{"compound": "cubic SrTiO3", "space_group": "Pm-3m", "method": "rigid-ion Morse (force field)", "incompressibility [GPa]": 169, "experiment": "bulk modulus = 176 GPa (tausonite, powder, isothermal, static compression)"}
{"compound": "YPt2Al", "space_group": "P63/mmc", "system": "(10-10) surface, 11.2 Å film", "method": "PET-OMAD-S (machine-learned potential)", "surface formation energy [J m⁻²]": 1.92}
{"compound": "trigonal WMo2VTe8", "space_group": "P3m1", "system": "neutral molybdenum-site vacancy (site 1 of 2), relative to the pure elements, supercell of 36 atoms", "method": "r2SCAN+rVV10", "E_f [eV]": 3.88}
{"compound": "orthorhombic Hg2ZnS3(010)", "space_group": "Cmc21", "system": "10.5 Å thick", "method": "DFT-HSE06", "computed VBM–CBM gap [eV]": 1.79}
{"compound": "monoclinic Mg3Cd2HgS6", "space_group": "Cm", "system": "neutral magnesium-site vacancy (site 2 of 3), periodic cell with 36 atoms", "method": "r2SCAN+rVV10", "cell spin magnetic moment [μB]": 2, "max. atomic spin moment m_s [μB]": 0.278}
{"compound": "Sc2ZrCoCu2Al3", "space_group": "Amm2", "system": "(010) surface, 17.0 Å film", "method": "DFT-PBEsol", "E_vac − E_F [eV]": 3.42}
{"compound": "B2 RuAl", "space_group": "Pm-3m", "method": "AM05", "N(E) within ~0.4 eV of E_F [states/eV per atom]": 0.768}
{"compound": "MgLa2Zn", "space_group": "P4/mmm", "method": "DFT-PBEsol", "N(E) within ~0.4 eV of E_F [states/eV per atom]": 0.940}
{"compound": "tetragonal RbCl2(100)", "space_group": "I4/mmm", "system": "4.5 Å thick", "method": "SevenNet-l3i5+D3(BJ) (machine-learned potential)", "surface formation energy [J m⁻²]": 0.24}
{"compound": "Pt2Ni2CuRu3", "space_group": "I4mm", "method": "DFT-r2SCAN", "N(E) within ~0.4 eV of E_F [states/eV per atom]": 1.410, "modulus of rigidity (Hill average) [GPa]": 114.0, "isotropic Young's modulus in the Voigt–Reuss–Hill (VRH) scheme [GPa]": 298.4, "maximum zone-centre vibrational frequency of the computational cell [1/cm]": 232.0, "enthalpy of mixing ΔH_mix from the P4mm end members PtNiCu2 and PtNiRu2 [meV per atom]": 117.6, "Voigt-Reuss-Hill Poisson ratio ν_VRH": 0.309}
{"compound": "tetragonal Pd2Au", "space_group": "I4/mmm", "system": "substitutional cadmium on the gold site, 1/9 substitution", "method": "DFT (LDA)", "N(E) within ~0.4 eV of E_F [states/eV per atom]": 1.181}
{"compound": "trigonal SrBeSbH(11-20)", "space_group": "P3m1", "system": "12.6 Å thick", "method": "DFT-HSE06", "surface formation energy [J m⁻²]": 0.75}
{"compound": "Cs2GeAs2", "space_group": "Ibam", "method": "DFT-r2SCAN", "lattice constant a [Å]": 7.677, "unit-cell parameter b [Å]": 14.68, "lattice parameter c [Å]": 6.643}
{"compound": "ZrTiO4", "space_group": "P-421m", "system": "(100) surface, 9.4 Å film", "method": "DFT-HSE06", "computed direct band gap [eV]": 4.617, "experiment": "bulk ZrTiO4 (alloy, Pbcn): band gap = 3.65 eV (diffuse reflectance at room temperature)"}
{"compound": "rhombohedral LaPdGaAl", "space_group": "R3m", "method": "DFT-PBEsol", "N(E) within ~0.4 eV of E_F [states/eV per atom]": 0.694}
{"compound": "monoclinic In5Ga3P4As4", "space_group": "Cm", "system": "substitutional ruthenium on the gallium site (site 2 of 3), 1/6 substitution", "method": "TM", "remark": "doubtful: the moment doesn't fit the electron count, so bands are partly filled on this k-mesh", "cell spin magnetic moment [μB]": 0.778, "max. atomic spin moment m_s [μB]": 0.377}
{"compound": "tetragonal Sr2Pt4AlSi3", "space_group": "P-4m2", "system": "neutral platinum-site vacancy (site 1 of 3), periodic cell with 30 atoms", "method": "mBEEF", "N(E) within ~0.4 eV of E_F [states/eV per atom]": 0.479}
{"compound": "orthorhombic Na2Ga2GeSe6", "space_group": "Fdd2", "method": "DFT-PBEsol", "computed widest band gap in the vicinity of the Fermi level [eV]": 1.782, "computed gap between the highest occupied and lowest unoccupied levels [eV]": 1.782}
{"compound": "Na7PbLi8S8", "space_group": "Cm", "system": "far pair", "method": "DFT-r2SCAN", "pair interaction energy (negative = attractive) [eV]": -0.111}
{"compound": "orthorhombic Ni2MoGe3(010)", "space_group": "Pmc21", "system": "8.8 Å thick", "method": "DFT-HSE06", "N(E) within ~0.2 eV of E_F [states/eV per atom]": 0.534}
{"compound": "rhombohedral V2WTa2C5", "space_group": "R3m", "system": "neutral carbon-site vacancy (site 3 of 5), periodic cell with 40 atoms", "method": "DFT-HSE06", "remark": "doubtful: the cells may differ in a second way, such as a distortion that only some of them made, so their differences needn't come from the stated change", "N(E) within ~0.4 eV of E_F [states/eV per atom]": 0.334}
{"compound": "tetragonal GaAl4As2Sb3", "space_group": "I-4m2", "method": "DFT (LDA)", "computed VBM–CBM gap [eV]": 0.81}
{"compound": "ZrGe2N4", "space_group": "I-42d", "method": "DFT-PBEsol", "enthalpy of formation [eV per atom]": -0.58}
{"compound": "rhombohedral ordered Ga0.4Al0.6N", "space_group": "R3m", "system": "substitutional zinc on the aluminum site (site 1 of 3), 1/21 substitution", "method": "CAM-B3LYP", "remark": "doubtful", "cell spin magnetic moment [μB]": 0.000, "max. atomic spin moment m_s [μB]": 0.088}
{"compound": "BaMg2P2O8", "space_group": "P-3", "method": "r2SCAN+D3(BJ)-ATM", "remark": "doubtful: it includes the strain energy of another functional's geometry", "enthalpy of formation [eV per atom]": -2.96}
{"compound": "tetragonal TiTa2Si2", "space_group": "P4/mbm", "system": "substitutional aluminum on the silicon site, 1/12 substitution", "method": "DFT-r2SCAN", "substitutional energy [eV]": 0.89}
{"compound": "Na3Tl2Br5", "space_group": "C2/m", "system": "(100) surface, 6.3 Å film", "method": "DFT-HSE06", "computed direct band gap [eV]": 4.275}
{"compound": "tetragonal Rb2TcCl2Br4(101)", "space_group": "I4/mmm", "system": "11.7 Å thick", "method": "DFT-r2SCAN", "E_vac − E_F [eV]": 5.34}
{"compound": "MoB", "system": "(100) thin film, thickness ~8 Å, W replacing the outermost Mo atoms", "method": "optB86b-vdW", "E_vac − E_F [eV]": 4.95}
{"compound": "monoclinic Ga2AlNP2", "space_group": "Cm", "system": "neutral interstitial phosphorus, periodic cell with 36 atoms", "method": "DFT-PBEsol", "computed gap between the highest occupied and lowest unoccupied levels [eV]": 0.000}
{"compound": "monoclinic Nb2Te3", "space_group": "P21/m", "method": "r2SCAN+SOC", "remark": "doubtful: it includes the strain energy of another functional's geometry", "enthalpy of formation [eV per atom]": -0.52}
{"compound": "tetragonal La2NbIr4Ge3", "space_group": "P-4m2", "system": "neutral lanthanum-site vacancy, periodic cell with 30 atoms", "method": "BLYP", "N(E) within ~0.4 eV of E_F [states/eV per atom]": 0.634}